Simulation summary

## mercury nickel fluoride (HgNiF6) (space group R-3)
r2SCAN+U results
K0: 38 GPa

## ordered TiPtCuIn0.5Al0.5 (space group P-4m2)
r2SCAN results
wavelength at the reflectance minimum: 440 nm
reflectance at the dip minimum: 37 %

## Fr2CoSiO4 (space group Cmc21)
r2SCAN+U results
n-type DOS effective mass: 0.39 m_0
effective density of states for electrons at T = 300 K: 6e+18 cm^-3
energy distance to the next-lowest conduction band with the same spin orientation: 0.45 eV
effective mass of holes: 9.7 m_0
mh* (DOS): 8.1 m_0
Nv at 300 K: 5.8e+20 cm^-3

## intermetallic CaNi2Al2 (space group P4/nmm)
r2SCAN results
Ni 3d electron count per atom (filled states): 9.0
centre of gravity of the occupied Ni 3d states with respect to the Fermi energy: -1.98 eV
Al 3p electron count per atom (filled states): 2.5
centre of gravity of the occupied Al 3p states with respect to the Fermi energy: -2.84 eV

## cesium palladium uranium selenide (Cs2Pd3USe6) (space group Fmmm)
r2SCAN+rVV10 results
magnetisation μ0M: 0.067 T

## CrGeTe3 (chromium germanium telluride) (space group R-3)
r2SCAN+rVV10 results
Nv at 300 K: 6.2e+19 cm^-3
separation of the two highest valence bands in the VBM spin channel: 0.00 eV
energy distance to the opposite-spin VBM: 0.07 eV

## β-zinc diphosphide (space group P21/c)
HSE06 results
calculated smallest direct band-gap energy Eg,dir: 1.44 eV
calculated E_gap with SO coupling: 1.44 eV
measured: band gap 1.6 eV (beta, monoclinic, exciton optical spectroscopy), band gap 1.6 eV (black modification (type 2), single crystal, 2 K, from D exciton series, E perpendicular to c)

## lithium lead iodide (Li2PbI4) (space group C2/m)
r2SCAN+rVV10 results
me*: 0.37 m_0

## Sc5SbAs4 (space group I4/m)
r2SCAN results
K0: 86 GPa

## intermetallic Pr2Zn5Pb (space group Cmcm)
r2SCAN results
imaginary part of the interband dielectric function at 3 eV: 18
imaginary part of the interband dielectric function at 5 eV: 7.5

## HfTiO4 (space group I41/a)
r2SCAN results
nearest-neighbour Ti–O distance: 1.85 Å
nearest-neighbour Hf–O distance: 2.13 Å

## lanthanum iron nickel arsenide (LaFeNiAs2) (space group I-4m2)
r2SCAN results
nearest-neighbour Fe–As distance: 2.37 Å
nearest-neighbour Ni–As distance: 2.37 Å
nearest-neighbour La–As distance: 3.24 Å